With HSE06, we obtain for potassium telluride (K2Te3) (space group Pnma, #62) a calculated band gap E_g of 1.3 eV.

With r2SCAN, we obtain for the (110) surface of lithium lead fluoride (LiPbF5) (space group C2/c, #15) a surface energy σ of 0.2 J m⁻².

Calculations on α-SnWO4 with r2SCAN yield a B_0 of 82 GPa. As measured, it has a bulk modulus of 73.6 GPa (synchrotron powder XRD in a diamond-anvil cell).

With r2SCAN, we obtain for the (001) surface of Fe-Ir compound Fe2Ir (space group Cmcm, #63) a surface energy σ of 2.5 J m⁻².

Calculations on Hf2ZrO (space group Cc) with r2SCAN yield a shear modulus of elasticity of 77 GPa and a Young's modulus E of 198 GPa.

With AFQMC on cohesion (with the RPA's size correction), we obtain for ScAlCO (space group R-3m, #166) an E_coh (AFQMC) of 6.358 eV per atom and a proportion of the cohesion energy arising from correlation effects of 31 %.

With derived from DFT (r2SCAN), we obtain for Cd2Sb2O7 (space group Fd-3m, #227) a r²SCAN bandgap before the G₀W₀ correction of 1.40 eV.

Calculations on the (0001) surface of zirconium titanium silicide (Zr3Ti2Si3) (space group P63/mcm, #193) with r2SCAN yield a surface energy σ of 2.0 J m⁻².

With HSE06, we obtain for silver magnesium tin selenide (Ag2MgSnSe4) (space group P-42m, #111) a calculated E_g (direct) of 0.92 eV and a calculated band gap including spin-orbit coupling of 0.84 eV.

Calculations on MnGeO3 (space group Pnma) with r2SCAN yield an enthalpy of formation of -1.8 eV per atom.

Calculations on sodium tin fluoride (Na2SnF6) (space group P42/mnm, #136) with r2SCAN yield a shear modulus of elasticity of 18 GPa and a Young's modulus E of 46 GPa.

With HSE06, we obtain for CdAs2O6 (space group P-31m) a calculated band gap E_g of 4.2 eV.

Calculations on La3Ni2B2N3 (space group I4/mmm, #139) with r2SCAN yield a cell volume per atom of 14 Å3/atom. As measured, La3Ni2B2N3 (I4/mmm) has a volume of 14.38 Å³/atom (diffraction).

Calculations on zeta-Fe2N-type W2C with r2SCAN yield a centroid of the occupied tungsten d states of -3.98 eV.

Calculations on potassium sodium aluminum arsenide (K2NaAlAs2) (space group Ibam, #72) with r2SCAN+rVV10 yield a cell volume per atom of 27 Å3/atom.

With r2SCAN, we obtain for the (101) surface of YVFe11 (space group Imm2) a surface energy σ of 2.2 J m⁻².